Calculated properties

## DyPdCu4 (space group #216), (100) surface plane
DFT-r2SCAN results
surface energy: 1.64 J/m²

## trirutile Cr2WO6, (110) surface plane
r2SCAN+U results
remark: with the H2O and NH3 split
adsorption energy of H2O on a metal or metalloid ion less that of NH3: -0.37 eV

## Sr2Ni2Cu15 (space group #166)
DFT-r2SCAN results
magnetic moment: 0.00 μB per atom

## ErCoSn (space group #62)
DFT-r2SCAN results
remark: 4f moments left out
largest atomic moment: 1.57 μB
magnetisation: 0.00 T
size of the spin polarisation at Fermi level: 0.00 %
lead of parallel spins over the best other order: -63 meV per magnetic atom

## ErAsSe (space group P4/nmm)
DFT-HSE06 results
remark: 4f levels left out
theoretical band gap: 0.00 eV

## ReSbO6 (space group #11)
r2SCAN+rVV10 results
shear modulus: 97 GPa
Young's modulus: 209 GPa

## K2NaFeO3 (space group #2)
DFT-r2SCAN results
mean surface energy of the equilibrium shape: 0.50 J/m²
share of the equilibrium shape on its main form of face: 27 %
flatness of the equilibrium shape: 1.521
elongation of the equilibrium shape: 1.12
formation energy of a 5 nm particle: -1.566 eV per atom

## Hf5N2 (space group C2/c)
DFT-r2SCAN results
shear modulus: 88 GPa
Young's modulus: 226 GPa

## K2LiInAs2 (space group Cmce)
r2SCAN+rVV10 results
density: 3.67 g/cm³
energy above competing phases: -80 meV/atom
cohesive energy: 2.77 eV/atom

## LaMgPd (space group #189)
DFT-r2SCAN results
formation energy: -0.66 eV per atom

## Ba3SrNb2O9 (space group #164)
DFT-r2SCAN results
volume: 15.7 Å³ per atom
expt.: Ba3SrNb2O9 (P63/mmc): volume 16.33 Å³/atom (diffraction)

## Sr2Au6Si3 (space group #189)
DFT-r2SCAN results
formation energy: -0.52 eV per atom

## YIn2Se4 (space group #166)
r2SCAN+rVV10 results
exfoliation energy: 18.7 meV/Å²
exfoliation energy without the dispersion term: 5.1 meV/Å²

## Ru2CrSn (space group #225)
DFT-r2SCAN results
largest atomic moment: 2.57 μB
magnetisation: 0.00 T
size of the spin polarisation at Fermi level: 0.00 %
lead of parallel spins over the best other order: -65 meV per magnetic atom

## tuite (TCP), (0001) surface plane, atoms: as cut
band alignment in G0W0 (on r2SCAN's bands) results
ionisation energy by G0W0: 5.37 eV
electron affinity by G0W0: -3.63 eV

## TcSi15C16 (space group #217)
DFT-r2SCAN results
volume: 10.5 Å³ per atom

## Fe7Ge3 (space group #166)
DFT-PBEsol results
largest atomic moment: 2.58 μB
magnetisation: 0.00 T
size of the spin polarisation at Fermi level: 0.00 %
lead of parallel spins over the best other order: -5 meV per magnetic atom

## Mn2FeB2 (space group #65)
DFT-r2SCAN results
formation energy: -0.31 eV per atom

## ordered Sr0.5Ca0.5TiO3 (space group #63)
DFT-r2SCAN results
volume: 11.6 Å³ per atom

## PbSn3 (space group #115), (101) surface plane
r2SCAN+rVV10 results
surface energy: 0.64 J/m²

## KTl2BSe3 (space group P21/m)
DFT-HSE06 results
theoretical least direct gap: 1.54 eV
theoretical band gap with spin-orbit coupling: 1.32 eV

## Ag2TiSe3 (space group #12)
DFT-r2SCAN results
shear modulus: 12 GPa
Young's modulus: 33 GPa

## Ca16CrSi7O32 (space group #1)
DFT-HSE06 results
theoretical band gap: 4.04 eV

## YHf2N3 (space group #194), (10-14) surface plane
DFT-r2SCAN results
work function: 3.29 eV

## HgAlSbTe (space group #160), neutral vacancy on the aluminum sublattice
r2SCAN+rVV10 results
change of the net moment by a vacancy: 0.00 μB

## beta-indium monoselenide, carbon interstitial
r2SCAN+rVV10, against HSE06's band edges results
defect's donor level, below the conduction-band bottom: 1.06 eV
defect's acceptor level, above the valence-band top: 0.62 eV
defect's deepest level, from the nearer band edge: 0.59 eV

## Sc5Si2Te2 (space group #64)
DFT-r2SCAN results
density: 4.61 g/cm³
energy above competing phases: 1 meV/atom
cohesive energy: 4.84 eV/atom
states at Fermi level: 0.61 per eV per atom

## platinum(IV) oxide (space group #186)
HSE06+D3 results
theoretical band gap: 3.18 eV
expt.: PtO2 (P-3m1): band gap 1.8 eV (nanostructure, quoted from Jin et al.)

## Ba3AlAs3 (space group #64), (001) surface plane
DFT-r2SCAN results
ionization energy: 2.91 eV

## KLaSiS4 (space group #4)
DFT-HSE06 results
theoretical least direct gap: 3.89 eV
theoretical band gap with spin-orbit coupling: 3.80 eV
density: 2.96 g/cm³
energy above competing phases: -52 meV/atom
expt.: KLaSiS4 (monoclinic): density 3.127 g/cm³ (single crystal, from X-ray cell)

## NbAsTe (space group #71), helium interstitial
DFT-r2SCAN results
binding energy of one added He atom: -1.44 eV
volume that one added He atom takes up: 10.3 Å³
change of the cell's net moment with one He atom added: 0.00 μB

## Mg2Ni4C (space group I41/amd), (001) surface, no spin
DFT-r2SCAN results
work function: 4.02 eV